First-principles data

[the Boltzmann equation for a metal (r2SCAN, scaled by Ziman's formula, with PBEsol's spin-orbit correction)] ε-Cu3Sn in Pmmn: phonon-limited resistivity at 77 K by Ziman's formula in r2SCAN, with any correction for spin-orbit coupling = 1.20 μΩ cm
[r²SCAN] Mg3IrO6 in R-3: density = 5.54 g/cm³, cohesive energy = 5.00 eV/atom
[Boltzmann equation in r2SCAN, with Sb's mass set to 209] ZrSbO4 in P-1, temperature: 300, mass of: Sb, mass: 209.0: mean lattice thermal conductivity at 300 K by the Boltzmann equation in r2SCAN, with one element's mass changed = 1.82 W/(m K), lattice thermal conductivity in its best direction at 300 K by the Boltzmann equation in r2SCAN, with one element's mass changed = 2.07 W/(m K), lattice thermal conductivity in its worst direction at 300 K by the Boltzmann equation in r2SCAN, with one element's mass changed = 1.57 W/(m K), ratio of the best direction's lattice thermal conductivity to the worst's at 300 K by the Boltzmann equation in r2SCAN, with one element's mass changed = 1.32, mean lattice thermal conductivity with one isotope of each element at 300 K by the Boltzmann equation in r2SCAN, with one element's mass changed = 1.82 W/(m K), mean width of the phonons, as a share of their frequency, at 300 K by the Boltzmann equation in r2SCAN, with one element's mass changed = 3.95 %
[HSE] enargite Cu3AsS4: calculated band gap = 1.29 eV; vs experimental value: band gap 1.24 eV